| Crystal | Symmetry | Case | Functional | Remark | Result | experimental value |
|---|---|---|---|---|---|---|
| LiMgInTe3 | Cc | - | derived from HSE06, and from the study of doping limits (r2SCAN, against HSE06's band edges) | - | width of the Fermi-level window between the doping limits 0.93 eV | - |
| HfRuTe4 | Pnma | (1 0 0) surface | r2SCAN+rVV10 | - | γ_surf 0.56 J/m^2 | - |
| Rb4SeS3 | P31m | - | r2SCAN+rVV10 | - | calculated lowest direct bandgap 1.66 eV | - |
| CoCuAl2 | Fm-3m | (1 1 1) surface | DFT-r2SCAN | - | γ_surf 1.83 J/m^2 | - |
| NiPd3S4 | P42/m | - | DFT-r2SCAN | - | K_0 125 GPa | - |
| CsLaRu4As4 | P4mm | - | DFT-r2SCAN | the magnetic order is undecided | magnetic moment per atom 0.00 μ_B/atom | - |
| ZnCoS2 | I-42d | neutral point defect V(S) | DFT-r2SCAN | - | change in total cell magnetization due to one vacancy 0.00 μB | - |
| Y5Te4Se4 | P2/m | (0 0 1) surface | r2SCAN+rVV10 | - | γ_surf 0.13 J/m^2 | - |
| Mg3Si2Te6 | P-31c | - | DFT-HSE06 | - | calculated lowest direct bandgap 2.01 eV | - |
| La3O3(O2)2 | C2/m | - | DFT-r2SCAN | - | K_0 47 GPa | - |
| NaCa6GdF16 | Cm | - | DFT-r2SCAN | the magnetic order is undecided | maximum local moment m_max 6.70 μB | - |
| famatinite (Cu3SbS4) | - | - | r2SCAN+rVV10 | - | atomic volume 19.1 Å³/atom | volume 19.55 Å³/atom (diffraction) |
| Hf2ZrN | Cmmm | (1 0 0) surface | DFT-r2SCAN | - | γ_surf 1.89 J/m^2 | - |
| Sc2WAl3 | R-3m | (10-11) surface | DFT-r2SCAN | - | γ_surf 1.82 J/m^2 | - |
| TiAl3 | R-3m | - | DFT-r2SCAN | - | calculated density 3.26 g/cc; signed distance to the hull of all other phases (positive above) 294 meV atom⁻¹; crystal binding energy relative to isolated atoms 4.01 eV atom⁻¹; Fermi-level density of states 0.50 per eV per atom | TiAl3 (I4/mmm): density 3.4 g/cm³ |
| h-BN | - | - | DFT-HSE06 | - | calculated lowest direct bandgap 6.06 eV | BN (hexagonal (layered), P63/mmc): smallest direct gap 6.42 eV (film, 300 K, photocurrent excitation spectroscopy) |
| RbTaMoSe4 | Pmm2 | neutral point defect V(Se) | r2SCAN+rVV10 | - | change in total cell magnetization due to one vacancy 0.00 μB | - |
| Fe7AlB6 | Pmma | - | DFT-r2SCAN | - | magnetic moment per atom 1.01 μ_B/atom | - |
| Cs2AuIn6 | I4/mmm | - | r2SCAN+rVV10 | - | atomic volume 32.6 Å³/atom | - |
| TiP2O7 | P-1 | (0 0 1) surface | band alignment in G0W0 (on r2SCAN's bands) | about 1.9 eV less on a face of like energy | ionization energy (G0W0) 11.35 eV; E_vac − E_CBM (G0W0, most stable face) 5.65 eV | - |
| Sn(CN2)2 | Pbcn | - | DFT-HSE06 | - | calculated lowest direct bandgap 3.75 eV; bandgap calculated with spin–orbit coupling (SOC) 3.75 eV | - |
| GdBi10CrGe12Te36 | C2 | - | r2SCAN+rVV10 | - | K_0 23 GPa | - |
| TcSn16Ge8Si7 | P-4 | - | DFT-r2SCAN | - | atomic volume 28.2 Å³/atom | - |
| CaPbS2 | I41/amd | - | QSGW with the vertex | - | fundamental gap from vertex-corrected quasiparticle self-consistent GW 2.45 eV; vertex-corrected QSGW direct band gap 2.48 eV | - |
| Tl2MgB4O10 | P21/c | - | DFT-r2SCAN | - | atomic volume 9.1 Å³/atom | - |
| TlYS2 | R-3m | (0001) surface | r2SCAN+rVV10 | - | γ_surf 0.32 J/m^2 | - |
| Cu2Ni2Te5Se | Pmmn | - | a learned potential, on a structure that the potential relaxed and DFT didn't | - | volume of the MLFF-optimized structure without DFT optimization 22.40 Å³/atom; energy of formation ΔE_f from a machine-learned interatomic potential at the geometry optimized with that potential rather than DFT -0.152 eV atom⁻¹; MLIP energy above competing phases (MLIP-relaxed structure, no DFT relaxation) 87 meV atom⁻¹ | - |
| LaSn | I41/amd | - | DFT-r2SCAN | - | E_form of the lowest-energy stoichiometric antisite pair 3.42 eV | - |
| Li2As7Te12 | Cm | (0 0 1) surface | DFT-r2SCAN | - | γ_surf 0.06 J/m^2 | - |
| Y9CN5F6 | Cm | - | DFT-r2SCAN | - | shear modulus 81 GPa; Young's modulus E 200 GPa | - |
| NaMnAs | P4/nmm | - | DFT-r2SCAN | - | calculated density 4.13 g/cc; signed distance to the hull of all other phases (positive above) -173 meV atom⁻¹; crystal binding energy relative to isolated atoms 3.07 eV atom⁻¹ | density 4.09 g/cm³ (Cu2Sb type, measured density) |
| PtTi2O6 | P-31m | - | DFT-r2SCAN | - | calculated density 6.95 g/cc; signed distance to the hull of all other phases (positive above) 100 meV atom⁻¹; crystal binding energy relative to isolated atoms 5.89 eV atom⁻¹ | - |